Pt2CuAl in P4/mmm, +3.6% uniaxial strain along [001] / DFT (LDA) (remark: doubtful) / average v$_{F}$: 5.496 10⁵ m/s
cubic ZnS, -1% uniaxial strain along [111] / Stillinger-Weber (force field) / strain energy E$_{s}$: 0.416 meV per atom / axial stress under uniaxial loading (tensile positive): -0.553 GPa
MnFePtNi in P4mm / DFT-PBEsol / density ρ: 12.05 g/cm³ / mean nearest-neighbour distance: 2.527 Å / unit-cell parameter a: 2.676 Å / c-axis length: 7.015 Å / average distance from the Pt site to its 12 nearest neighbors: 2.672 Å
InGa2PAs2 in P3m1 / MACE-MPA-0 (machine-learned potential) / ΔH$_{f}$: -0.29 eV per atom
tetragonal Fe$_{2}$Ni$_{3}$Zn in No. 123 / vdW-DF2 (remark: doubtful: it includes the strain energy of another functional's geometry) / ΔH$_{f}$: -0.06 eV per atom
HfZr2TiSi4 in Pm, -1% biaxial strain in the (001) plane / DFT-r2SCAN / strain energy E$_{s}$: 3.568 meV per atom / ⟨σ$_{∥}$⟩ (tension positive): -3.419 GPa
tetragonal TeSe$_{2}$ in No. 96 / DFT-PBE / volume per atom: 32.2 A^3/atom
B2 CoFe in Pm-3m / MEAM (force field) / volume per atom: 11.7 A^3/atom [experimental value: volume = 11.66 Å³/atom (diffraction)]
Mo3ReS8 in P-6m2, +3% (0001) biaxial strain / PBE+D3(BJ) / strain component in the direction normal to (0001): -1.148 %
orthorhombic CoCuSi$_{2}$ in No. 26 / MACE-MPA-0 (machine-learned potential) / ΔH$_{f}$: -0.24 eV per atom
tetragonal TaSbO$_{5}$ in No. 107 / DFT-PBE / volume per atom: 19.1 A^3/atom
ZnCd2SnO5 in P3m1, on the lattice of ZnGe2SnO5 / DFT (LDA) / mean density of states in a window of roughly ±0.2 eV centred on E$_{F}$: 0.406 states/eV per atom